Calculated properties

| Compound | Symmetry | Case | Method | Remark | Result | experimental value |
|---|---|---|---|---|---|---|
| HgGa4P4Se | Cm | Sn substituting for P (site 1 of 4), 1 in 12 | HSE06 | - | ΔE_sub 2.1 eV | - |
| Hf5Sb4 | I4/m | - | PET-MAD-S 1.6 (machine-learned potential) | - | mean atomic volume 25 Å³/atom | - |
| CoPt3Ni3 | Imm2 | - | PBEsol+DMFT | - | largest screened d-shell local moment in the paramagnetic phase 1.389 Bohr magnetons; largest instantaneous d-shell magnetic moment 1.829 Bohr magnetons; ratio of the quasiparticle effective mass to the band mass 2.352 | - |
| MgZrRhZn | F-43m | - | r²SCAN | - | theoretical band gap 0.0 eV | - |
| Cd4OSe2S | Pc | - | r²SCAN | - | orientationally averaged effective hole mass (harmonic average) 0.324 m0; ΔH_mix relative to Cd4OS3 (Pmn21) and Cd4OSe3 (Pmn21) -0.282 meV/atom | - |
| 3R-silver indium oxide | - | - | rev-vdW-DF2 | - | theoretical largest energy gap near the Fermi level 0.244 eV; theoretical energy of the lowest unoccupied state relative to the highest occupied state 0.244 eV | band gap 2.0 eV |
| Ti2VO6 | Pnnm | - | PBEsol | - | electronic density of states near the Fermi level (within about 0.4 eV) 0.383 states/eV per atom; DOS spin polarization near E_F 81.51 %; Voigt–Reuss–Hill shear modulus 74.24 GPa; Young's modulus (Voigt–Reuss–Hill average) 191.8 GPa; largest on-site spin moment 0.703 Bohr magnetons; Poisson's ratio (Voigt–Reuss–Hill average) 0.291 | - |
| Ti6CrGa5 | Immm | (001) surface, 6.0 Å film | LDA | doubtful | DOS spin polarization near E_F 2.98 % | - |
| TaIrNiZn(100) slab | I-4m2 | film thickness 3.9 Å | r²SCAN | - | workfunction 4.3 eV | - |
| hexagonal GeSb4Te7 | P-3m1 | Al substituting for Sb (site 2 of 2), 1 in 16 | r²SCAN | doubtful: it includes the strain energy of another functional's geometry | ΔE_sub -0.7 eV | - |
| Zr6IrCu5(010) slab | Cmmm | film thickness 20.4 Å | HISS | - | theoretical band gap 0.0 eV | - |
| Co2Ru4Ge2Si | Amm2 | - | PBEsol | - | electronic density of states near the Fermi level (within about 0.4 eV) 1.085 states/eV per atom; DOS spin polarization near E_F -31.39 %; largest on-site spin moment 1.508 Bohr magnetons | - |
| LuPtAs | P63/mmc | point defect Au(Pt), site fraction 1/12 | MACE-MPA-0 (machine-learned potential) | - | ΔE_sub 0.8 eV | - |
| Cd5Hg3O8 | P1 | - | LDA | doubtful | orientationally averaged effective hole mass (harmonic average) 1.012 m0 | - |
| Nb3Te4 | P63/m | point defect Sc(Nb), x_Sc = 8.33% | HSE12 | - | electronic density of states near the Fermi level (within about 0.4 eV) 0.183 states/eV per atom | - |
| Cd3Hg2Se5(11-20) slab | R3m | film thickness 8.6 Å | HSE06 | - | theoretical band gap 1.7 eV | - |
| copper germanium sulphide | Imm2 | point defect Si(Cu), x_Si = 25% | r²SCAN+rVV10 | - | electronic density of states near the Fermi level (within about 0.4 eV) 0.293 states/eV per atom | - |
| Mg2CdZnO4(010) slab | Cm | film thickness 6.7 Å | HSE06 | - | surface energy 1.1 J/m^2 | - |
| BaSr2Ag6 | P6/mmm | - | r²SCAN | - | mean atomic volume 28 Å³/atom | - |
| In4Ga3AlAs8 | Pm | neutral point defect V(In) (site 1 of 4), 32-atom supercell, referenced to the pure elements | r²SCAN+D3(BJ)-ATM | doubtful | energy of formation 3.7 eV | - |
| CuIn(100) slab | I4/m | film thickness 14.1 Å | HSE06 | doubtful: it includes the strain energy of another functional's geometry | surface energy 0.8 J/m^2 | - |
| Ge2SbSe3 | P-1 | neutral Sb interstitial, 36-atom cell | r²SCAN+rVV10 | - | electronic density of states near the Fermi level (within about 0.4 eV) 0.163 states/eV per atom | - |
| TiTaMn | I4mm | - | PET-OMat-S (machine-learned potential) | - | Voigt–Reuss–Hill shear modulus 70.32 GPa; Young's modulus (Voigt–Reuss–Hill average) 186.4 GPa; elastic modulus C11 330.1 GPa; elastic modulus C12 103.8 GPa; elastic modulus C13 113.1 GPa; elastic modulus C33 282.3 GPa | - |
| Al5Sb3Te3 | Pm | point defect P(Te) (2-fold site), site fraction 1/9 | PBEsol+SOC | - | net magnetic moment of the simulation cell (spin only) 1.002 Bohr magnetons; largest on-site spin moment 0.279 Bohr magnetons; magnitude of the largest atomic orbital magnetic moment 0.004 Bohr magnetons | - |
| awaruite (Ni3Fe) | - | point defect Ir(Ni), site fraction 1/24 | PBEsol | - | a-axis length 3.503 Å; doped-site bond distance d_avg, averaged over the 12 nearest neighbours 2.513 Å; change in cell volume per atom 1.231 % | - |
| ZrNiAuAl(10-10) slab | P-3m1 | film thickness 3.7 Å | WC | - | theoretical band gap 0.0 eV | - |
| Li2PdTeO6 | R3 | neutral point defect Pd(i), simulation box of 40 atoms | HSE06 | - | theoretical largest energy gap near the Fermi level 1.834 eV; theoretical energy of the lowest unoccupied state relative to the highest occupied state 0.819 eV | - |
| MnCo2Al | Fm-3m | - | r²SCAN | - | electronic density of states near the Fermi level (within about 0.4 eV) 0.751 states/eV per atom; DOS spin polarization near E_F 24.49 %; largest on-site spin moment 2.917 Bohr magnetons | - |
| Rh5Ga2Ge | Pbam | neutral Ga-on-Rh antisite (next to 4 Ga, 1 Ge and 8 Rh), 32-atom cell, from the pure elements | r²SCAN+rVV10 | doubtful: it includes the strain energy of another functional's geometry | energy of formation -0.1 eV | - |
| Sc2TiZn6(10-10) slab | P6/mmm | film thickness 12.8 Å | r²SCAN | - | net magnetization 0.2 μ_B/atom | - |
| SnGe2N4 | Fd-3m | - | r²SCAN | - | orientationally averaged effective hole mass (harmonic average) 0.889 m0; Voigt–Reuss–Hill shear modulus 133.8 GPa; Young's modulus (Voigt–Reuss–Hill average) 334.1 GPa; elastic modulus C11 319.3 GPa; elastic modulus C12 171.8 GPa; elastic modulus C44 199.4 GPa | - |
| C40 vanadium disilicide | - | - | PET-MAD-S 1.6 (machine-learned potential) | - | mean atomic volume 12 Å³/atom | volume 12.82 Å³/atom (diffraction) |